B3 silver chloride / GFN1-xTB (tight binding) / Voigt–Reuss–Hill shear modulus 5.48 GPa / isotropic Young's modulus in the Voigt–Reuss–Hill (VRH) scheme 15.74 GPa / stiffness matrix element C11 45.62 GPa / stiffness matrix element C12 39.16 GPa / stiffness matrix element C44 7.81 GPa; vs measured: AgCl (Fm-3m): shear modulus 8.03 GPa (isotropic average of measured elastic constants), Young's modulus 20 GPa
Co4InGa (space group No. 187) / MACE-MPA-0 (machine-learned potential) / Voigt–Reuss–Hill shear modulus 43.32 GPa / isotropic Young's modulus in the Voigt–Reuss–Hill (VRH) scheme 119.6 GPa / stiffness matrix element C11 265.7 GPa / stiffness matrix element C12 170.8 GPa / stiffness matrix element C13 76.58 GPa / stiffness matrix element C33 325.3 GPa
Na4Mn4PAs3 (space group No. 99) / SevenNet-l3i5 (machine-learned potential) (remark: doubtful: it relaxed to a cell whose proportions differ from the given one's by over 8%) / Voigt–Reuss–Hill shear modulus 17.03 GPa / isotropic Young's modulus in the Voigt–Reuss–Hill (VRH) scheme 38.83 GPa / ν_VRH 0.140 / longitudinal sound speed in the polycrystalline material 3.087 km/s / shear sound speed (polycrystalline) 1.997 km/s / Debye temperature ΘD from the average sound velocity 247.2 K
rocksalt germanium monosulfide / rev-vdW-DF2 / Voigt–Reuss–Hill shear modulus 48.00 GPa / isotropic Young's modulus in the Voigt–Reuss–Hill (VRH) scheme 115.3 GPa / stiffness matrix element C11 173.7 GPa / stiffness matrix element C12 9.46 GPa / stiffness matrix element C44 32.98 GPa / ν_VRH 0.201
LiAgCl2 (space group No. 160) / PET-OMat-S+D3(BJ) (machine-learned potential) / Voigt–Reuss–Hill shear modulus 4.13 GPa / isotropic Young's modulus in the Voigt–Reuss–Hill (VRH) scheme 11.82 GPa / stiffness matrix element C11 29.84 GPa / stiffness matrix element C12 22.61 GPa / stiffness matrix element C13 26.32 GPa / stiffness matrix element C33 52.96 GPa
InS (indium monosulfide) (space group No. 194) / PBE+D3(BJ) / Voigt–Reuss–Hill shear modulus 16.26 GPa / isotropic Young's modulus in the Voigt–Reuss–Hill (VRH) scheme 41.29 GPa / stiffness matrix element C11 74.09 GPa / stiffness matrix element C12 24.69 GPa / stiffness matrix element C13 13.33 GPa
Ta2MoCN2 (space group Amm2) / PET-MAD-S 1.6 (machine-learned potential) / Voigt–Reuss–Hill shear modulus 166.9 GPa / isotropic Young's modulus in the Voigt–Reuss–Hill (VRH) scheme 420.9 GPa
TlAlBi2 (space group No. 123) / PET-MAD-S 1.6 (machine-learned potential) / Voigt–Reuss–Hill shear modulus 8.33 GPa / isotropic Young's modulus in the Voigt–Reuss–Hill (VRH) scheme 22.96 GPa / stiffness matrix element C11 37.28 GPa / stiffness matrix element C12 25.07 GPa / stiffness matrix element C13 29.56 GPa / stiffness matrix element C33 43.87 GPa